Simulation summary

L12 FeNi3 (Pm-3m) by revPBE → spin moment of Fe 2.96 μB, spin moment of Ni 0.70 μB; vs experiment: ordered moment 3.1 μB (single crystal, for Fe, 300 K, atomically ordered, neutron scattering), ordered moment 0.62 μB (Cu3Au type, for Ni, ordered state)
rutile-type FeF2 by vdW-DF3-opt2 → spin moment of Fe 3.29 μB; vs experiment: ordered moment 4 μB (for Fe, 23 K)
orthorhombic FeSO4 (Pnma) by rVV10 → spin moment of Fe 3.30 μB; vs experiment: FeSO4 (orthorhombic, Cmcm): ordered moment 4.1 μB (for Fe, 4.2 K)
chalcopyrite AgFeSe2 (I-42d) by PBEsol → spin moment of Fe 2.92 μB
LiFePO4 (Pnma) by vdW-DF2 → spin moment of Fe 3.31 μB; vs experiment: ordered moment 3.93 μB (olivine, single crystal, for Fe, 10 K, single-crystal neutron diffraction)
β-NaFeO2 by revPBE → spin moment of Fe 3.29 μB; vs experiment: ordered moment 4.2 μB (β, for Fe, 290 K)
orthorhombic Ca2Fe2O5 (Pnma) by revTPSS → spin moment of Fe 3.56 μB; vs experiment: ordered moment 4.5 μB (for Fe, 4.2 K)
orthorhombic FeOCl (Pmmn) by PBE0 → spin moment of Fe 3.94 μB
orthorhombic Fe4O5 (Cmcm) by vdW-DF2 → spin moment of Fe 3.42 μB, spin moment of O 0.15 μB
tetragonal CuFeS2 (I-42d) by BLYP → spin moment of Fe 3.03 μB; vs experiment: ordered moment 3.9 μB (chalcopyrite, for Fe)
CaFe4Sb12 skutterudite by r2SCAN0 → spin moment of Fe 2.48 μB
cubic Fe2VSn (Fm-3m) by optB86b-vdW → spin moment of Fe 1.35 μB, spin moment of V 0.00 μB
Ca3Fe2Si3O12 garnet by B3LYP → spin moment of Fe 4.05 μB
lawrencite (FeCl2) (R-3m) by HSEsol → spin moment of Fe 3.59 μB; vs experiment: ordered moment 4.4 μB (hexagonal, for Fe, neutron diffraction)
ferberite (FeWO4) (P2/c) by revPBE → spin moment of Fe 3.36 μB; vs experiment: ordered moment 4.75 μB (for Fe, at 30 K, by neutron diffraction, on a powder)
triclinic FeGe(OH)6 (P1) by PBE+D3 (remark: D3 may have made this false) → spin moment of Fe 3.41 μB
monoclinic K2FeGe3Se8 (P2_1) by B3LYP (remark: it relaxed far from the starting structure) → spin moment of Fe 3.46 μB
3R-CuFeO2 by r2SCANh → spin moment of Fe 3.99 μB; vs experiment: ordered moment 4.4 μB (for Fe, by neutron diffraction)
ilmenite (FeTiO3) by rev-vdW-DF2 → spin moment of Fe 3.35 μB; vs experiment: ordered moment 4 μB (ilmenite, for Fe)
LuFeO3 orthoferrite by LAK → spin moment of Fe 3.90 μB; vs experiment: LuFeO3 (P63cm): ordered moment 2.84 μB (for Fe, at 6 K, by neutron diffraction, on a bulk sol-gel sample)
Fe3Si (Fm-3m) by r2SCAN+rVV10 → spin moment of Fe 2.64 μB; vs experiment: ordered moment 2.2 μB (D0_3 (AlFe3 type), for Fe, 0 K, C site)
tetragonal CuFeSe2 (P-42m) by r2SCAN → spin moment of Fe 3.29 μB
kamiokite (Fe2Mo3O8) by revTPSS → spin moment of Fe 3.39 μB, spin moment of Mo 0.05 μB; vs experiment: ordered moment 4.6 μB (for Fe, 4.2 K, neutron powder diffraction)
spinel FeCr2S4 (Fd-3m) by r2SCAN0 → spin moment of Fe 3.51 μB, spin moment of Cr 2.83 μB; vs experiment: ordered moment 3.69 μB (for Fe, at 4 K, by neutron diffraction, on a powder), ordered moment 2.64 μB (cubic spinel, for Cr, 4 K, neutron powder diffraction)
hexagonal FeGe (P6/mmm) by LAK → spin moment of Fe 2.79 μB; vs experiment: ordered moment 1.67 μB (hexagonal, for Fe, 4.2 K)
ErFeO3 (Pnma) by r2SCAN+D3 (remark: 4f moments left out) → spin moment of Fe 3.79 μB; vs experiment: ordered moment 4.6 μB (for Fe, 43 K)
isoferroplatinum (FePt3) by OFR2 → spin moment of Fe 3.40 μB, spin moment of Pt 0.15 μB; vs experiment: ordered moment 3.3 μB (for Fe)
rhombohedral BiFeO3 (R3c) by r2SCAN+D4 → spin moment of Fe 3.74 μB; vs experiment: ordered moment 3.9 μB (for Fe, give or take 0.2, including the spin that spreads onto neighbouring oxygen, at 5 K, by inelastic neutron scattering, on a single crystal)
cubic PrFe4P12 (Im-3) by MS2 (remark: 4f moments left out) → spin moment of Fe 0.00 μB
FeV2O4 (Fd-3m) by LDA → spin moment of Fe 2.76 μB, spin moment of V 0.68 μB; vs experiment: ordered moment 0.85 μB (spinel, for V)
fayalite (Fe2SiO4) by LDA → spin moment of Fe 3.23 μB; vs experiment: ordered moment 4 μB (for Fe, 4.2 K, Fe I site)
trigonal FeBr2 (P-3m1) by RPBE (remark: it relaxed far from the starting structure) → spin moment of Fe 3.53 μB; vs experiment: ordered moment 4.2 μB (for Fe, 4.2 K)